Computed values

Experimentally, SnF4 (I4/mmm) has a volume of 13.01 Å³/atom (diffraction). rVV10 gives cubic SnF<sub>4</sub> [I-43m, No. 217] (remark: doubtful: two programs disagree under rVV10) a volume of 14 Å3/atom.

When TiNi3 (P63/mmc) is measured, the volume is 11.67 Å³/atom (diffraction). HISS gives L12 TiNi<sub>3</sub> a volume of 11 Å3/atom.